DFT results

Crystal; Symmetry; Case; experiment; Method; Remark; Result
Sc3Mn3Sn2; P-6m2; -; -; MACE-MPA-0 (machine-learned potential); -; volume 19.4 Å³/atom
ZnZr₂NiIn; Cmmm, No. 65; -; -; DFT-PBE; -; volume 18.3 Å³/atom
HfZrCSe; R3m, No. 160; (0001)-plane biaxial strain: +1.2%; -; SevenNet-0 (machine-learned potential); -; "E_strain 3.547 meV per atom; ⟨σ∥⟩ (tension positive) 2.855 GPa"
Zn₃In₂S₆; P3m1, No. 156; -; band gap 2.8 eV (optical absorption); PBE+D3(BJ); doubtful: the gap is so narrow that the bands may be crossed or inverted; calculated lowest direct band-gap energy E_dir 0.134 eV
NaO; Immm; -1.2% biaxial strain in the (010) plane; -; DFT-PBE; -; "lowest ω_opt(Γ) (< 0 if imaginary) 192.1 cm-1; mean electronic dielectric constant ε∞ 2.385; static refractive index n(0) averaged over directions 1.544"
SiHfS₄; Cmmm, No. 65; -; -; DFT-PBEsol; -; DOS within ~0.2 eV of EF 0.119 states/eV per atom
AgBiS₂; R-3m, No. 166; -; AgBiS2 (P-3m1): volume 22.79 Å³/atom (diffraction); PET-OMat-S (machine-learned potential); -; volume 29.4 Å³/atom
ordered In₀.₃₇₅Ga₀.₃₇₅Al₀.₂₅N; Cm, No. 8; (100)-plane biaxial strain: -1.5%; -; DFT-PBE; -; "a-axis length 22.66 Å; lattice parameter b 3.270 Å; unit-cell parameter c 5.679 Å; mass per unit volume 5.866 g cm⁻³; nearest-neighbor distance averaged over all atoms 1.967 Å; minimum first-shell coordination distance d_min of N 1.868 Å"
FeCoNiAl; P4mm, No. 99; shear strain of +3% between the [100] and [001] directions; -; MACE-MPA-0 (machine-learned potential); -; "E_strain 3.978 meV per atom; shear stress 3.586 GPa"
As₂Se₃; -; 2D slab, ΔL/L0 = +2.4% along the in-plane direction orthogonal to a shortest lattice vector, other dimensions clamped; -; DFT-PBEsol; -; calculated lowest direct band-gap energy E_dir 0.828 eV
Pd2Ni2GeSi3; Pm; -; -; DFT-PBEsol; -; lowest ω_opt(Γ) (< 0 if imaginary) 103.0 cm-1
ordered Sr₀.₅Ca₀.₅TiO₃; P4/mmm, No. 123; -; -; DFT-r2SCAN; -; calculated energy gap 2.29 eV
Cs2Al2SO3; R-3m; -; -; DFT-PBE; -; formation energy from the elements -2.19 eV per atom
Si₂CGe; R3m, No. 160; -; -; DFT-PBE; doubtful: it includes the strain energy of another functional's geometry; formation energy from the elements 0.38 eV per atom
KZnP; P6₃/mmc, No. 194; (0001)-plane biaxial strain: +2%; unstrained KZnP (P63/mmc): volume 24.48 Å³/atom (diffraction); PET-OMat-S+D3(BJ) (machine-learned potential); -; volume 24.5 Å³/atom
NaGaSSe; -; sheet, on the lattice of InGaSSe; -; DFT-PBE; doubtful; work function 7.37 eV